[G0W0 from r2SCAN, plus r2SCAN's shift by spin-orbit coupling] KBiSe2 in R-3m, geometry optimized at the r²SCAN+rVV10 level: calculated band gap = 1.42 eV [lab value: optical gap = 1.09 eV (at room temperature, by diffuse reflectance, on a powder)]
[revPBE] Na3Li(SO4)2·6H2O in R3c: elastic constant C33 = 42.0 GPa, elastic constant C44 = 10.8 GPa, elastic constant C66 = 11.4 GPa
[MACE-MPA-0 (a learned potential that was trained on PBE), at its own relaxed structure and not DFT's] α-SrSiO3 in C2/c: volume = 15.5 Å³ per atom [lab value: volume = 14.87 Å³/atom (293 K, diffraction)]
[DFT (PBEsol)] disodium hexatitanate in C2/m: formation energy = -2.98 eV per atom [lab value: formation enthalpy = -6320 kJ/mol, or -3.12 eV/atom (powder, 298.15 K, hydrofluoric acid solution calorimetry)]
[B3LYP] ferroselite (iron diselenide): volume = 17.7 Å³ per atom [lab value: volume = 16.52 Å³/atom (198 K, diffraction)]
[vdW-DF-cx] Mn3Sn in P6_3/mmc: volume = 13.7 Å³ per atom [lab value: volume = 15.77 Å³/atom (diffraction)]
[optB86b-vdW] Cr2SiO4 in Fddd (remark: in its own antiferromagnetic order): net magnetic moment = 0.00 μB per atom
[revTPSS] Na2IrO3 in C2/m (remark: without LO-TO splitting): highest zone-center phonon frequency = 545 cm⁻¹
[DFT (PBE)] orthorhombic OsB2 in Pmmn: elastic constant C33 = 756 GPa, elastic constant C44 = 194 GPa, elastic constant C66 = 192 GPa
[DFT (r2SCAN)] Mg2Cu in Fddd: formation energy = -0.10 eV per atom [lab value: formation enthalpy = -28.65 kJ/mol (calorimetry)]
[PBEsol, at 300 K with vibrations, on the crystal relaxed again in that] NaSi3BO8 in P-1: volume = 11.6 Å³ per atom [lab value: volume = 11.33 Å³/atom (diffraction)]
[rev-vdW-DF2] KSb5S8 in Pc: calculated least direct gap = 1.43 eV [lab value: optical gap = 1.82 eV (crystalline)]
[vdW-DF2] niobium triselenide in P2_1/m: bulk modulus = 32 GPa
[DFT (PBEsol)] BaLa2In2Se7 in Pbam: volume = 26.8 Å³ per atom
[RPBE] manganese tungsten oxide in P2/c (remark: of the electrons alone, at long wavelengths): refractive index = 2.54, birefringence = 0.313 [lab value: refractive index = 2.22 (huebnerite, at 589 nm), size of the birefringence = 0.13 (hübnerite, single crystal, at 589 nm)]
[hybrid DFT (HSE06)] ruthenium diselenide in Pa-3: calculated least direct gap = 1.65 eV
[hybrid DFT (HSE06)] B20 PtAl in P2_13: lattice constant a = 4.872 Å [lab value: a = 4.864 Å (FeSi type (B20))]
[RPBE] delafossite CuGaO2 in R-3m: lattice constant a = 3.050 Å, lattice constant c = 17.469 Å [lab value: a = 2.98 Å (delafossite)]
[revTPSS] NiO in Fm-3m (remark: in its own antiferromagnetic order): net magnetic moment = 0.00 μB per atom
[vdW-DF3-opt2] K3Ta2AsS11 in Cc: formation energy = -0.90 eV per atom
[DFT (PBE)] hexagonal close-packed thulium (remark: 4f moments left out): net magnetic moment = 0.00 μB per atom [lab value: saturation moment per atom = 7.14 μB (extrapolated to 0 K)]
[BLYP] L21 Ru2HfSn: formation energy = -0.48 eV per atom
[DFT-LDA] Cd3As2 in I41/acd: lattice constant a = 12.432 Å, lattice constant c = 25.143 Å [lab value: a = 12.6, c = 25.4 Å (tetragonal)]
[r2SCANh] yttrium iron garnet in Ia-3d, based on the r²SCAN + U crystal structure: calculated band gap = 2.78 eV [lab value: band gap = 3.0 eV]